When La2SrTe2F4 in I4/mmm is calculated with r2SCAN, the lowest optical phonon frequency at Γ (imaginary shown as negative) is 61.79 1/cm.

When SnMgCuAgTe4 in I-4 (uniaxial strain ε = +1% along [001]) is calculated with evGW0@r2SCAN, the calculated band gap is 0.64 eV.

We ran LDA on LuFCl2 in C2/c (remark: doubtful: it includes the strain energy of another functional's geometry) and found that its formation enthalpy is -3.04 eV per atom.

We ran r2SCAN+rVV10 on GeIBr in Pmn21 and found that its calculated band gap is 1.86 eV.

We ran r2SCAN on scandium aluminate (ScAlO3) in R3c and found that its ⟨ε∞⟩ is 3.906, its long-wavelength refractive index n∞ averaged over polarisation directions is 1.976 and its birefringence Δn (ne − no) is -0.059.

As measured, TeO2 (alpha-TeO2 (paratellurite), P41212) has a smallest direct gap of 3.79 eV (powder, diffuse reflectance spectroscopy). We ran PBE0 on tellurium dioxide (TeO2) in Fdd2 and found that its calculated Eg^dir is 5.940 eV.

We ran SevenNet-l3i5 (machine-learned potential) on Tl2FBr in R-3m and found that its atomic volume is 29.4 Å³ per atom.

When Mg2CdTe2Se in Cmc21 is calculated with PET-OMAD-S (machine-learned potential), the bulk modulus B is 39 GPa.

We ran PBEsol on Ag2CaSe2 in I4/mmm and found that its extinction coefficient at 193 nm is 1.944.

When Ni2Co2ScMg in Imm2 is calculated with vdW-DF2, the net magnetization is 0.41 μ_B/atom.

When NiZr2La in P4/mmm is calculated with vdW-DF-cx, the electronic DOS in a window of about ±0.2 eV centered on the Fermi energy is 1.300 states/eV per atom and the average band velocity magnitude at EF is 2.555 10⁵ m/s.

When BaPt2Au3 in Cmmm is calculated with r2SCAN, the atomic volume is 20.9 Å³ per atom.